Calculated properties

GaSe (P-6m2) / r2SCAN+D3(BJ) (remark: doubtful: it includes the strain energy of another functional's geometry) / E_form -0.7 eV atom⁻¹ [lab value: formation enthalpy -159 kJ/mol (298 K)]
Sn4SeS7 (P3m1) / PBE+D3 / E_form -0.4 eV atom⁻¹
body-centered tetragonal ZnO / WC (remark: doubtful: it includes the strain energy of another functional's geometry) / E_form -1.4 eV atom⁻¹ [lab value: ZnO (zincite, P63mc): formation enthalpy -348.3 kJ/mol, or -1.805 eV/atom (298 K)]
YSc2InN4 (P2/m) / r²SCAN / E_form -1.6 eV atom⁻¹
Sc6Se3TeS5, ultrathin sheet / PBE (remark: doubtful: it includes the strain energy of another functional's geometry) / E_form -1.8 eV atom⁻¹
Bi2SbAsSe3Te3 (Pm) / LDA (remark: doubtful: it includes the strain energy of another functional's geometry) / E_form -0.2 eV atom⁻¹
Ge3CSi12 (R3) / PET-MAD-S 1.6 (machine-learned potential) / E_form 0.3 eV atom⁻¹
WMoIrCoCu4 (Amm2) / vdW-DF-cx (remark: doubtful: it includes the strain energy of another functional's geometry) / E_form 0.2 eV atom⁻¹